Q: What does r2SCAN meta-GGA give for tetragonal Sc2Hf5ZrN8 (space group I4/mmm, no. 139)?
A: The mean atomic volume is 11.5 Å³/atom.

Task: estimate the r2SCAN meta-GGA result for monoclinic Sr2CuF8 (space group C2/m, no. 12).
Answer: mean atomic volume 14.8 Å³/atom

Q: What does r2SCAN meta-GGA give for hexagonal La2CoCuGe2 (space group P-6m2, no. 187)?
A: The mean atomic volume is 21.5 Å³/atom.

Task: estimate the mBEEF result for tetragonal TiWGe (space group P4/nmm, no. 129).
Answer: mean atomic volume 15.8 Å³/atom

Task: estimate the r2SCAN meta-GGA result for A15 Cr3Si ((001) in-plane biaxial strain of +2%).
Answer: mean atomic volume 11.5 Å³/atom
Measurements on unstrained Cr3Si (Pm-3n) find a volume of 11.81 Å³/atom (diffraction).

Task: estimate the HSE06 hybrid DFT result for Sc2Ti2O7 (space group Fd-3m) (at 8 GPa).
Answer: mean atomic volume 10.3 Å³/atom

Task: estimate the r2SCAN meta-GGA result for tetragonal Y2Zn2In (space group P4/mbm, no. 127).
Answer: mean atomic volume 22.7 Å³/atom

Q: What does AM05 give for In4Sn4SbP3 (space group P-43m)?
A: The mean atomic volume is 27.7 Å³/atom.

Q: What does DFT (PBEsol) give for CrNi5P (space group P4/mmm)?
A: The mean atomic volume is 11.1 Å³/atom.

Task: estimate the CHGNet 0.3.0 (machine-learned potential) result for cubic Mo4MnGaSe8 (space group F-43m, no. 216) ((111) in-plane biaxial strain of -2%).
Answer: mean atomic volume 20.3 Å³/atom

Task: estimate the MACE-MPA-0 (machine-learned potential) result for monoclinic Cd8S5SeTe2 (space group P2/m, no. 10).
Answer: mean atomic volume 23.1 Å³/atom

Q: What does r2SCAN+rVV10 give for rhombohedral Sn2MnTe4 (space group R-3m, no. 166)?
A: The mean atomic volume is 30.1 Å³/atom.

Q: What does DFT (PBEsol) give for tetragonal W3Si2 (space group P4/mbm, no. 127) ((001) in-plane biaxial strain of -2%)?
A: The mean atomic volume is 14.0 Å³/atom.

Task: estimate the r2SCANh result for cubic NaUO3 (space group Pm-3m, no. 221).
Answer: mean atomic volume 15.5 Å³/atom
Experiment gives NaUO3 (Pnma) a volume of 14.14 Å³/atom (diffraction).

Q: What does mBEEF give for tetragonal InSnBi (space group I4mm, no. 107)?
A: The mean atomic volume is 27.9 Å³/atom.

Task: estimate the PET-MAD-S 1.6 (machine-learned potential) result for tetragonal W3MoO12 (space group I4mm, no. 107) ((110) in-plane biaxial strain of -2%).
Answer: mean atomic volume 13.6 Å³/atom

Task: estimate the DFT (PBEsol) result for monoclinic Cu2HgSiSeS2Te (space group Cm, no. 8) (uniaxial strain ε = +1% along [001]).
Answer: mean atomic volume 21.7 Å³/atom

Task: estimate the PET-OMat-S (machine-learned potential) result for orthorhombic Ti4GeN2 (space group Cmcm, no. 63).
Answer: mean atomic volume 12.5 Å³/atom

Task: estimate the r2SCAN+D3(BJ) result for monoclinic CS2 (space group C2/c, no. 15).
Answer: mean atomic volume 26.5 Å³/atom

Q: What does MACE-MPA-0 (machine-learned potential) give for tetragonal Co4Fe3Ni (space group P-4m2, no. 115) (12 GPa)?
A: The mean atomic volume is 10.7 Å³/atom.

Q: What does r2SCAN meta-GGA give for tetragonal ZrTiIr4Cu2 (space group P4/mmm, no. 123) ((100) in-plane biaxial strain of +1%)?
A: The mean atomic volume is 14.6 Å³/atom.

Q: What does revTPSS give for tetragonal Fe2InSe2 (space group I4/mmm, no. 139)?
A: The mean atomic volume is 19.1 Å³/atom.

Task: estimate the CHGNet 0.3.0 (machine-learned potential) result for AlB2-type MnB2 (remark: not the ground state).
Answer: mean atomic volume 7.5 Å³/atom
As measured, MnB2 (P6/mmm) has a volume of 7.93 Å³/atom (diffraction).

Q: What does r2SCAN meta-GGA give for Nb3CoNi2Si3 (space group P3m1)?
A: The mean atomic volume is 15.0 Å³/atom.

Q: What does WC give for YRu (space group Pm-3m) (-2.25% uniaxial strain along [111])?
A: The mean atomic volume is 18.9 Å³/atom.

Q: What does DFT (PBEsol) give for D019 Fe3Ga (space group P6_3/mmc, no. 194)?
A: The mean atomic volume is 11.6 Å³/atom.
In experiments on Fe3Ga (Pm-3m), the volume is 12.45 Å³/atom (diffraction).

Q: What does EAM (force field) give for orthorhombic Pd5Al (space group Pmmn, no. 59)?
A: The mean atomic volume is 15.0 Å³/atom.

Task: estimate the DFT (PBEsol) result for orthorhombic Pb4Se3Te (space group Cmmm, no. 65).
Answer: mean atomic volume 29.7 Å³/atom

Q: What does PET-MAD-S 1.6 (machine-learned potential) give for rhombohedral BaNbP2 (space group R-3m, no. 166)?
A: The mean atomic volume is 22.6 Å³/atom.

Task: estimate the PET-MAD-S 1.6 (machine-learned potential) result for cubic IrSn2 (space group Fm-3m, no. 225).
Answer: mean atomic volume 21.6 Å³/atom
In the lab, it shows a volume of 21.22 Å³/atom (diffraction).

Task: estimate the r2SCAN meta-GGA result for delafossite CuNbN2.
Answer: mean atomic volume 12.4 Å³/atom

Q: What does vdW-DF3-opt2 give for triclinic C4N5Se3 (space group P-1, no. 2) (4.5 GPa)?
A: The mean atomic volume is 12.3 Å³/atom.